Calculations on La3CuGeSe7 (space group P6_3) with rev-vdW-DF2 yield a cell parameter a of 10.704 Å and a c of 6.148 Å. Experimentally, La3CuGeSe7 (P63) has a = 10.725, c = 6.133 Å (diffraction).

With B3LYP, we obtain for MoF5 (space group C2/m) (remark: it relaxed far from the starting structure) a cell parameter a of 11.383 Å, a lattice constant b of 15.086 Å, a c of 8.874 Å and a unit cell parameter beta of 85.51 °. Experimentally, MoF5 (C2/m) has a = 9.65, b = 14.245, c = 5.31 Å (293 K, powder XRD, on the paper's own axes).

With revPBE, we obtain for BaV6O11 (space group P6_3/mmc) a volume per atom of 11.1 Å³/atom.

With r2SCANh, we obtain for La3LuSe6 (space group Pnnm) (structure relaxed with r2SCAN+rVV10) a calculated band gap E_g of 1.17 eV. In the lab, it shows a band gap of 1.26 eV (powder, diffuse reflectance).

With r²SCAN, we obtain for α-MnAs a m_spin(Mn) of 3.74 μB. Experimentally, it has an ordered moment of 2.7 μB (NiAs type, powder, for Mn, 293 K, magnetic form factor extrapolated to zero scattering vector, neutron diffraction).

Calculations on marcasite-type FeSe2 with vdW-DF-cx yield an isotropic modulus of rigidity of 99.3 GPa, a Young's modulus (isotropic average) of 239 GPa, a Poisson's ratio (polycrystalline average) of 0.202, a second-order elastic constant C11 of 235 GPa, a second-order elastic constant C12 of 52.4 GPa and a second-order elastic constant C13 of 96.9 GPa.

Calculations on spinel ZnCr2O4 with r²SCAN (remark: with HSE06's ε∞) yield a NAC-corrected ω_max at Γ of 716 cm⁻¹.

With MS2, we obtain for Sc5Pb3 (space group P6_3/mcm) a cell parameter a of 8.485 Å and a c of 6.137 Å. When it is measured, a = 8.467, c = 6.158 Å (diffraction).

Calculations on rutile SnO2 (space group P42/mnm) (on the r2SCAN structure) with r2SCAN with spin-orbit coupling, by independent particles and with the shift to HSE06's gap, where absorption reaches 1 per μm yield a calculated optical energy gap of 3.62 eV. As measured, it has a band gap of 3.6 eV (bulk).

Calculations on ZrSnS3 (space group Pnma) with RPBE (remark: it relaxed far from the starting structure; the highest polar mode's) yield a TO phonon wavenumber at the Brillouin zone centre of 314 cm⁻¹.

Calculations on CePt (space group Cmcm) with PET-OMat (a learned potential that was trained on PBE), at its own relaxed structure and not DFT's yield a volume per atom of 23.6 Å³/atom. Experiment gives CePt (Cmcm) a volume of 23.78 Å³/atom (diffraction).

Calculations on KF (space group Fm-3m) with BLYP yield a longitudinal sound speed of 4.61 km s⁻¹, a shear wave velocity of 2.66 km s⁻¹ and a Θ_D of 320 K. Experiment gives KF (Fm-3m) a longitudinal speed of sound of 4.618 km/s (rock salt, 295 K, Hill average of single-crystal constants, ultrasonic pulse), a transverse speed of sound of 2.548 km/s (NaCl structure, polycrystal, derived from elastic constants and density, VRH average) and a Debye temperature of 336 K (calorimetric, low-temperature limit).